DFT results

Task: estimate the DFT-PBE result for Cs2HgSn3S8 in P212121.
Answer: ΔHf -0.6 eV atom⁻¹

Q: What does MS2 give for orthorhombic CrB?
A: The ΔHf is -0.4 eV atom⁻¹.
In experiments on it, the formation enthalpy is -75.31 kJ/mol (298 K).

Task: estimate the RPA result for monoclinic CuF2 in P21/c (geometry: r2SCAN).
Answer: ΔHf -1.8 eV atom⁻¹
Measurements on it find a formation enthalpy of -542.7 kJ/mol (298 K).

Task: estimate the RPA result for o-SiP (structure relaxed with r2SCAN+rVV10).
Answer: ΔHf -0.2 eV atom⁻¹
Experimentally, it has a formation enthalpy of -62 kJ/mol, or -0.321 eV/atom (298 K, relative to white phosphorus).

Task: estimate the vdW-DF2 result for AsSeI in P21/c.
Answer: ΔHf -0.2 eV atom⁻¹

Q: What does vdW-DF-cx give for russellite Bi2WO6?
A: The ΔHf is -1.8 eV atom⁻¹.
Experiment gives it a formation enthalpy of -1441 kJ/mol (oxide-melt solution calorimetry).

Q: What does DFT-PBEsol give for NdB4 in P4/mbm?
A: The ΔHf is -0.6 eV atom⁻¹.
As measured, NdB4 (P4/mbm) has a formation enthalpy of -266 kJ/mol (give or take 0.016, at 298 K).

Task: estimate the PBE+D3 result for C49 ZrSi2.
Answer: ΔHf -0.8 eV atom⁻¹
As measured, it has a formation enthalpy of -159 kJ/mol, or -0.549 eV/atom (C49, 298 K).

Task: estimate the PBE+D3 result for YMnO3 in P63cm.
Answer: ΔHf -2.7 eV atom⁻¹

Task: estimate the HSE06+D3 result for akimotoite (MgSiO3).
Answer: ΔHf -2.9 eV atom⁻¹
Experiment gives it a formation enthalpy of -1509 kJ/mol, or -3.128 eV/atom (akimotoite, 298 K).

Q: What does r2SCAN+D3 give for Ag4V2O7 in Pbca?
A: The ΔHf is -1.5 eV atom⁻¹.

Task: estimate the PBE+U result for LiYbW2O8 in P2/c.
Answer: ΔHf -2.5 eV atom⁻¹